{"compound": "LiBa3Ta2O9", "space_group": "P-3m1", "system": "Ru substituting for Ta, 1 in 6", "method": "r²SCAN+SOC", "remark": "doubtful: it includes the strain energy of another functional's geometry", "substitution energy [eV]": 5.60}
{"compound": "Si2 Y1", "system": "(110) slab, ~8 Å thick, outermost Y replaced by La", "method": "HISS+SOC", "density of states within about 0.2 eV of the Fermi level [states/eV per atom]": 0.343}
{"compound": "Ga6 La1 Ni3 Pt1", "space_group": "Amm2, No. 38", "method": "r2SCAN meta-GGA", "volume [Å³ per atom]": 15.6}
{"compound": "Ag6 Ge1 O8 S1", "space_group": "I41/amd, No. 141", "system": "Te incorporated on the Ag sublattice (5-fold site), site fraction 1/12", "method": "r2SCAN meta-GGA", "net spin moment of the cell [μB]": 1, "largest spin moment on one atom [μB]": 0.181}
{"compound": "Re1 S6 Ta1 W1", "space_group": "Cm, No. 8", "method": "HSE12s+SOC", "calculated band gap [eV]": 0.97}
{"compound": "In2 Mg1(001)", "space_group": "C2/c, No. 15", "system": "20.6 Å thin film", "method": "HSE06 hybrid DFT", "remark": "doubtful: it includes the strain energy of another functional's geometry", "surface energy [J/m²]": 0.57}
{"compound": "C2 Cl1 F1 La2 N4", "space_group": "Pm, No. 6", "method": "DFT (PBEsol)", "elastic Debye temperature [K]": 371.4, "hole mass (harmonic mean over directions) [m_e]": 3.064}
{"compound": "Co3 Cu1 Ru1(11-20)", "space_group": "R3m, No. 160", "system": "3.8 Å thin film", "method": "DFT (PBEsol)", "work function [eV]": 4.46}
{"compound": "Nb1 Ni1 O4(001)", "space_group": "C2/m, No. 12", "system": "6.1 Å thin film", "method": "r2SCAN meta-GGA", "ionization energy [eV]": 6.87}
{"compound": "As2 Ga6 P1 Sb3", "space_group": "Cm, No. 8", "system": "neutral antisite P on the Sb sublattice (site 1 of 3), supercell size: 36 atoms, reference: pure elements", "method": "PET-OMat-S+D3(BJ) (machine-learned potential)", "formation energy [eV]": -0.48}
{"compound": "Al3 Cu1 Ni1 Pt1", "space_group": "P3m1, No. 156", "system": "neutral Al vacancy (next to 6 Al, 3 Cu, 2 Ni and 3 Pt), simulation box of 36 atoms", "method": "DFT-LDA", "density of states within about 0.4 eV of the Fermi level [states/eV per atom]": 0.256}
{"compound": "foordite SnNb2O6(001)", "system": "5.6 Å thin film", "method": "HSE03", "remark": "doubtful: the cells may differ in a second way, such as a distortion that only some of them made, so their differences needn't come from the stated change", "calculated band gap [eV]": 3.92, "experimental value": "bulk SnNb2O6 (C2/c): band gap = 2.4 eV"}
{"compound": "TlTe", "space_group": "C2/c", "method": "MS-PBEl", "remark": "doubtful", "density of states within about 0.4 eV of the Fermi level [states/eV per atom]": 0.314}
{"compound": "Pb4SeTe3", "space_group": "Pm", "method": "r2SCAN meta-GGA", "lattice constant a [Å]": 7.740, "lattice constant b [Å]": 4.467, "lattice constant c [Å]": 8.040}
{"compound": "Ge1 O1 Se2 Sr1(100)", "space_group": "P212121, No. 19", "system": "4.6 Å thin film", "method": "r2SCAN meta-GGA", "electron affinity [eV]": 2.94}
{"compound": "Mg3 Ni4 Ti1", "space_group": "P4/mmm, No. 123", "method": "r2SCAN meta-GGA", "lattice constant a [Å]": 2.974, "lattice constant c [Å]": 12.46}
{"compound": "ZnCP2", "space_group": "I-42d", "method": "DFT (PBEsol)", "electron effective mass [electron masses]": 0.57}
{"compound": "TiCoPtAl", "space_group": "R3m", "system": "neutral Ti vacancy, 32-atom cell, from the pure elements", "method": "r2SCAN meta-GGA", "formation energy [eV]": 3.88}
{"compound": "Al2 Fe2 Ir2 Mn1 Ti1", "space_group": "P-4m2, No. 115", "system": "Ru incorporated on the Fe sublattice, site fraction 1/8", "method": "DFT-LDA", "density of states within about 0.4 eV of the Fermi level [states/eV per atom]": 0.509, "spin polarisation near the Fermi level [%]": 70.69, "net spin moment of the cell [μB]": 12.04, "largest spin moment on one atom [μB]": 2.628}
{"compound": "Bi2 O6 U1", "space_group": "P-3m1, No. 164", "method": "HSE06 hybrid DFT", "calculated smallest direct gap [eV]": 3.399}
{"compound": "Ge1 Sc2 Te1(11-20)", "space_group": "R3m, No. 160", "system": "9.9 Å thin film", "method": "PET-OMAD-S (machine-learned potential)", "surface energy [J/m²]": 1.19}
{"compound": "Al8 As5 Sb3", "space_group": "P1, No. 1", "method": "HSE06 hybrid DFT", "calculated widest gap near the Fermi level [eV]": 1.578, "calculated gap between filled and empty levels [eV]": 1.578}
{"compound": "Ba2 Ge2 Rh1 Ru1", "space_group": "P-4m2, No. 115", "system": "Ni incorporated on the Rh sublattice, site fraction 1/4", "method": "DFT-LDA", "density of states within about 0.4 eV of the Fermi level [states/eV per atom]": 0.626}
{"compound": "alpha-Co(0001)", "space_group": "P63/mmc, No. 194", "system": "9.9 Å thin film", "method": "DFT (PBEsol)", "magnetic moment [μB per atom]": 1.59}
{"compound": "Ag1 S4 Sc5 Se4", "space_group": "Imm2, No. 44", "method": "r2SCAN meta-GGA", "remark": "doubtful: two programs disagree under PBEsol", "hole mass (harmonic mean over directions) [m_e]": 0.789}
{"compound": "CuAsO2", "space_group": "C2", "method": "r2SCAN meta-GGA", "volume [Å³ per atom]": 14.7}
{"compound": "Al16 Ir7 Ti6", "space_group": "Fm-3m, No. 225", "system": "neutral Ir vacancy (site 1 of 2), supercell size: 29 atoms, reference: pure elements", "method": "PET-OMat-S (machine-learned potential)", "formation energy [eV]": 2.78}
{"compound": "C7 Ge1 Si7 Sn1", "space_group": "Cm, No. 8", "system": "neutral antisite Si on the C sublattice (site 2 of 7), supercell size: 48 atoms, reference: pure elements", "method": "r2SCAN meta-GGA", "formation energy [eV]": 3.16}
{"compound": "Ge2 La1 Ni2 Ti1", "space_group": "P-3m1, No. 164", "method": "r²SCAN+rVV10", "remark": "doubtful: it includes the strain energy of another functional's geometry", "formation energy [eV per atom]": -0.80}
{"compound": "wurtzite GaP(11-20)", "system": "3.8 Å thin film", "method": "DFT-LDA", "ionization energy [eV]": 5.77, "experimental value": "GaP (F-43m): ionisation energy = 6.01 eV"}
{"compound": "Br6 Hg2 K1 Na1", "space_group": "R-3, No. 148", "system": "neutral Br vacancy, simulation box of 40 atoms", "method": "PBEsol+SOC", "net spin moment of the cell [μB]": 0.998, "largest spin moment on one atom [μB]": 0.327, "largest orbital moment on one atom, in size [μB]": 0.008}
{"compound": "Ba3SrO8", "space_group": "Immm", "method": "DFT (PBEsol)", "remark": "doubtful: the cell and its end members may not have kept one structure", "energy of mixing from BaO2 and SrO2 in the I4/mmm structure [meV/atom]": 12.01}